Simulation summary

According to PET-OMat-S (machine-learned potential), GaHg2CuSe4 in I-4, no. 82 has a shear modulus (Hill average) of 19.39 GPa, a Young's modulus (Hill average) of 51.53 GPa, an elastic constant C11 of 66.33 GPa, an elastic constant C12 of 43.48 GPa, an elastic constant C13 of 42.20 GPa and an elastic constant C33 of 63.11 GPa.

According to SevenNet-0 (machine-learned potential), CsLu2F7 in Cmmm has a shear modulus (Hill average) of 34.23 GPa, a Young's modulus (Hill average) of 88.37 GPa, a highest zone-centre vibration of the computed cell of 482.8 cm⁻¹, a Poisson's ratio (Hill average) of 0.291, a longitudinal speed of sound in a polycrystal of 4.396 km/s and a transverse speed of sound in a polycrystal of 2.388 km/s.

At the PET-OMAD-S (machine-learned potential) level, Al2Ga3As4Sb in R3m, no. 160 shows a shear modulus (Hill average) of 34.23 GPa, a Young's modulus (Hill average) of 86.29 GPa, an elastic constant C11 of 111.7 GPa, an elastic constant C12 of 36.94 GPa, an elastic constant C13 of 30.49 GPa and an elastic constant C33 of 121.2 GPa.

According to PET-MAD-S 1.6 (machine-learned potential), CuAgMg in P4/nmm, no. 129 has a shear modulus (Hill average) of 29.32 GPa, a Young's modulus (Hill average) of 77.60 GPa, an elastic constant C11 of 94.01 GPa, an elastic constant C12 of 66.20 GPa, an elastic constant C13 of 66.71 GPa and an elastic constant C33 of 76.82 GPa.

According to PET-OMAD-S (machine-learned potential), Mg2NaAlTe4 in I-42m has a shear modulus (Hill average) of 9.07 GPa, a Young's modulus (Hill average) of 24.77 GPa, an elastic constant C11 of 43.56 GPa, an elastic constant C12 of 27.04 GPa, an elastic constant C13 of 26.74 GPa and an elastic constant C33 of 32.28 GPa.

According to PET-OMAD-S (machine-learned potential), Al2GaPSb2 in P3m1, no. 156 has a shear modulus (Hill average) of 28.63 GPa, a Young's modulus (Hill average) of 73.39 GPa, an elastic constant C11 of 95.68 GPa, an elastic constant C12 of 35.38 GPa, an elastic constant C13 of 32.01 GPa and an elastic constant C33 of 114.7 GPa.

At the PET-OMat-S (machine-learned potential) level, AgCuHgSnS4 in I-4 shows a shear modulus (Hill average) of 18.36 GPa, a Young's modulus (Hill average) of 49.66 GPa, an elastic constant C11 of 70.81 GPa, an elastic constant C12 of 50.70 GPa, an elastic constant C13 of 47.98 GPa and an elastic constant C33 of 68.86 GPa.

At the PET-OMAD-S (machine-learned potential) level, cubic BAs shows a shear modulus (Hill average) of 107.7 GPa, a Young's modulus (Hill average) of 254.8 GPa, an elastic constant C11 of 243.3 GPa, an elastic constant C12 of 79.04 GPa, an elastic constant C44 of 129.2 GPa and a highest zone-centre vibration of the computed cell of 727.5 cm⁻¹. Measurements on it find a shear modulus of 128 GPa (zincblende, single crystal, averaged), a Young's modulus of 388 GPa (cubic, single crystal), a C11 of 285 GPa (cubic, single crystal, 298 K), a C12 of 79.5 GPa (cubic, single crystal, 298 K) and a C44 of 149 GPa (zinc blende, single crystal, 300 K, picosecond ultrasonics with literature bulk modulus).

According to MACE-MPA-0 (machine-learned potential), AcSr2NaSe4 in P2/m, no. 10 has a shear modulus (Hill average) of 24.93 GPa, a Young's modulus (Hill average) of 61.95 GPa, a highest zone-centre vibration of the computed cell of 165.6 cm⁻¹, a Poisson's ratio (Hill average) of 0.243, a longitudinal speed of sound in a polycrystal of 3.846 km/s and a transverse speed of sound in a polycrystal of 2.242 km/s.

According to SevenNet-0+D3(BJ) (machine-learned potential), Al6N5As in P31m, no. 157 has a shear modulus (Hill average) of 66.75 GPa, a Young's modulus (Hill average) of 176.8 GPa, an elastic constant C11 of 258.1 GPa, an elastic constant C12 of 133.9 GPa, an elastic constant C13 of 104.3 GPa and an elastic constant C33 of 308.4 GPa.

At the MACE-MPA-0 (machine-learned potential) level, Mg5CaSe6 in Cm, no. 8 shows a shear modulus (Hill average) of 14.95 GPa, a Young's modulus (Hill average) of 40.50 GPa, a highest zone-centre vibration of the computed cell of 274.8 cm⁻¹, an energy of mixing from MgSe and CaSe in the F-43m structure of 11.91 meV/atom, a Poisson's ratio (Hill average) of 0.355 and a longitudinal speed of sound in a polycrystal of 4.627 km/s.

At the PET-OMAD-S (machine-learned potential) level, α-SnS (pressurized to 4.5 GPa) shows a shear modulus (Hill average) of 32.77 GPa, a Young's modulus (Hill average) of 84.36 GPa, a Poisson's ratio (Hill average) of 0.287, a longitudinal speed of sound in a polycrystal of 4.320 km/s, a transverse speed of sound in a polycrystal of 2.360 km/s and an elastic Debye temperature of 282.8 K. Experimentally, SnS (Pnma) at ambient pressure has a shear modulus of 23.11 GPa (polycrystal, 97% dense, ultrasonic speeds), a Young's modulus of 39.6 GPa (ultrasonic pulse echo), a Poisson's ratio of 0.37 (ultrasonic pulse echo), a longitudinal speed of sound of 3715 m/s, or 3.715 km/s (ultrasonic pulse echo), a transverse speed of sound of 1701 m/s (ultrasonic pulse echo) and a Debye temperature of 198 K (from elastic constants, ultrasonic pulse echo).

According to PET-OMat-S (machine-learned potential), Pt6VTa in Cmmm, no. 65 has a shear modulus (Hill average) of 101.2 GPa, a Young's modulus (Hill average) of 266.7 GPa, a highest zone-centre vibration of the computed cell of 183.2 cm⁻¹, an energy of mixing from VPt3 and TaPt3 in the I4/mmm structure of 3.255 meV/atom, a Poisson's ratio (Hill average) of 0.318 and a longitudinal speed of sound in a polycrystal of 4.486 km/s.

According to MACE-MPA-0 (machine-learned potential), CdGa4Bi4S in R3m has a shear modulus (Hill average) of 16.27 GPa, a Young's modulus (Hill average) of 43.42 GPa, an elastic constant C11 of 70.15 GPa, an elastic constant C12 of 32.99 GPa, an elastic constant C13 of 27.85 GPa and an elastic constant C33 of 74.46 GPa.

At the MACE-MPA-0 (machine-learned potential) level, SnAu2GeAs2 in P1, no. 1 shows a shear modulus (Hill average) of 15.28 GPa, a Young's modulus (Hill average) of 41.18 GPa, a Poisson's ratio (Hill average) of 0.347, a longitudinal speed of sound in a polycrystal of 2.821 km/s, a transverse speed of sound in a polycrystal of 1.364 km/s and an elastic Debye temperature of 156.6 K.

At the PET-OMat-S (machine-learned potential) level, Al3GaP3Sb in Cm, no. 8 shows a shear modulus (Hill average) of 38.83 GPa, a Young's modulus (Hill average) of 97.71 GPa, a Poisson's ratio (Hill average) of 0.258, a Vickers hardness (empirical estimate) of 5.863 GPa, a longitudinal speed of sound in a polycrystal of 6.016 km/s and a transverse speed of sound in a polycrystal of 3.434 km/s.